DFT results

Compound & Symmetry & Case & Method & Mean atomic volume [Å³/atom] & measured \\
\hline
AlB2As3 & I-4m2 & - & r2SCAN & 17 & - \\
β-lithium antimonide & - & - & SevenNet-l3i5+D3(BJ) (machine-learned potential) & 16 & volume = 17.75 Å³/atom (diffraction) \\
Nb2AlC MAX phase & P63/mmc & at 6 GPa & PBE & 14 & - \\
C3 Hf1 Nb1 Ta1 & I4mm, #107 & - & PBEsol & 11 & - \\
hexagonal hafnium diboride & - & - & PW91 & 10 & volume = 9.90 Å³/atom (diffraction) \\
hcp ruthenium & - & at 3 gigapascals & r2SCAN & 13 & Ru (P63/mmc) at ambient pressure: volume = 13.57 Å³/atom (diffraction) \\
potassium (K) & Im-3m, #229 & -1% [110] uniaxial strain & r2SCAN & 77 & unstrained K (Im-3m): volume = 75.62 Å³/atom (diffraction) \\
LiAlTe2 & I-42d & - & PET-OMAD-S (machine-learned potential) & 29 & - \\